Calculated properties

rhombohedral TiF3 [R-3c]; OFR2; computed smallest direct gap 0.29 eV
Cs<sub>2</sub>CuCl<sub>4</sub> [Pnma]; SCAN; mean atomic volume 33 Å3/atom [experimental value: volume 32.85 Å³/atom (diffraction)]
zircon TbVO<sub>4</sub>; r2SCAN0; unit-cell parameter a 7.118 Å; c-axis lattice parameter 6.262 Å [experimental value: a = 7.177, c = 6.326 Å (powder)]
LuCoC<sub>2</sub> [Amm2]; revPBE; longitudinal sound speed c<sub>l</sub> 5.66 km/s; shear sound velocity 3.23 km/s; Debye temperature 465 K [experimental value: Debye temperature 444 K (orthorhombic CeNiC2-type, calorimetric, low temperature specific heat)]